Computed values

| Crystal | Symmetry | Functional | Remark | Cell volume per atom [Å^3/atom] | measured |
|---|---|---|---|---|---|
| ZrO2 | P42/nmc | DFT-LDA | - | 10.8 | volume = 11.13 Å³/atom (diffraction) |
| demicheleite-(Br) (bismuth sulfobromide) | Pnma, no. 62 | PBE+D3(BJ) | - | 26.8 | volume = 26.00 Å³/atom (diffraction) |
| ordered NaAgSe0.5Te0.25S0.25 | I4mm, no. 107 | DFT-LDA | - | 20.6 | - |
| NbW3Se8 | Pm | GFN1-xTB (tight binding) | doubtful: it relaxed to a cell whose proportions differ from the given one's by over 8% | 18.4 | - |
| α-PbO2-type SnO2 | Pbcn | DFT-LDA | - | 11.5 | SnO2 (P42/mnm): volume = 11.91 Å³/atom (diffraction) |
| ordered AgI0.5Br0.5 | P4/nmm, no. 129 | DFT (PBE) | - | 27.2 | - |
| Ta3Mo2WN6 | P3, no. 143 | DFT (PBEsol) | - | 11.0 | - |
| fluorite-type nickel disilicide | - | DFT (PBE) | - | 13.4 | volume = 13.17 Å³/atom (diffraction) |
| CsRbAgSbCl6 | F-43m | PET-OMAD-S+D3(BJ) (machine-learned potential) | - | 28.2 | - |
| Sr2PbMgNb2O9 | P-3m1 | r2SCAN+rVV10 | - | 12.8 | - |
| alpha-SnO | P4/nmm | PBE+D3(BJ) | - | 17.3 | volume = 18.13 Å³/atom (296 K, diffraction) |
| Sn4SeSO6 | R3m, no. 160 | r2SCAN meta-GGA | - | 16.8 | - |